DFT results

compound; symmetry; system; theory; remark; result; measured
SrScIr; P4/nmm, #129; -; r²SCAN; -; ΔHf -0.6 eV per atom; -
Mo2GeB2; I-4m2, #119; -; r²SCAN; -; magnetization M 0.0 Bohr magnetons per atom; -
Co10Ge3Si7; P2_1, #4; -; r²SCAN; -; "rigidity modulus 115 GPa; Young modulus 293 GPa"; -
Bi8Te3; R-3m; -; r2SCAN+D4; -; mean atomic volume 35 Å3/atom; -
Hf2N; R-3m; (0001) surface; r²SCAN; -; surface energy 2.0 J/m2; -
(310)-oriented Be2Ga2Al4O11 surface; C2/c, #15; -; r²SCAN; may be polar; surface energy 2.2 J/m2; -
Th2Rh12As7; P-3; -; r²SCAN; -; ΔHf -0.8 eV per atom; -
CaBi2O4; C2/m, #12; -; r2SCAN+rVV10; -; bulk elastic modulus 56 GPa; -
KPrSe2; R-3m, #166; -; r2SCAN+rVV10; 4f levels left out; computed VBM–CBM gap 2.2 eV; -
Hf9N10; C2/m, #12; -; r²SCAN; -; magnetization M 0.0 Bohr magnetons per atom; -
Gd3AlS6; Cmc2_1, #36; -; r²SCAN; the magnetic order is undecided; magnetization M 0.0 Bohr magnetons per atom; -
CsCl-type ScIr; -; -; r²SCAN; -; mean atomic volume 17 Å3/atom; volume 16.48 Å³/atom (diffraction)
AlSi2AsTe6; R3, #146; -; r²SCAN; -; ΔHf -0.2 eV per atom; -
wurtzite BP; -; H_i; r2SCAN+rVV10; -; "change in cell volume induced by one extra hydrogen atom 7.1 Å3; change in total cell magnetisation on addition of one hydrogen atom 0.98 μ_B"; -
CuAu-ordered InAlAs2; P-4m2, #115; -; HSE06; -; mean atomic volume 26 Å3/atom; -
MgCrB4; Immm, #71; -; r²SCAN; -; "rigidity modulus 182 GPa; Young modulus 404 GPa"; -
LiCu2TaO4; C2/c; -; HSE06; -; ΔHf -1.9 eV per atom; -
LiTlBaMg(PO4)2(SO4); P-3, #147; -; r2SCAN+rVV10; -; bulk elastic modulus 73 GPa; -
Zr36Cd15In3N19; P3m1; -; r²SCAN; -; magnetization M 0.0 Bohr magnetons per atom; -
RbScF4; Cmc2_1, #36; -; r²SCAN; -; "calculated density 3.29 g/cm³; energy relative to the most stable decomposition products 18 meV atom⁻¹; cohesive energy 5.26 eV per atom"; -
ScAlO3 perovskite; Pnma; -; r²SCAN; -; "Wulff-shape surface energy Σγ_hkl A_hkl/ΣA_hkl 1.77 J/m2; dominant facet family's share of the equilibrium crystal shape (ECS) area 55 %; flatness of the minimum-surface-energy crystal shape 1.09; elongation of the equilibrium morphology 1.02; equilibrium crystal shape (ECS) sphericity Ψ 0.94; 5 nm particle formation energy -3.438 eV per atom"; -
Bi6Cu5O12; P-1, #2; -; PBEsol; -; "calculated density 8.22 g/cm³; energy relative to the most stable decomposition products 50 meV atom⁻¹"; -
Mg5Ta3N8; R-3m; (01-12) surface; r²SCAN; -; surface energy 1.3 J/m2; -
Co2TcO4(OH)3; P-3, #147; -; r2SCAN+U+rVV10; -; "calculated density 3.52 g/cm³; energy relative to the most stable decomposition products 19 meV atom⁻¹"; -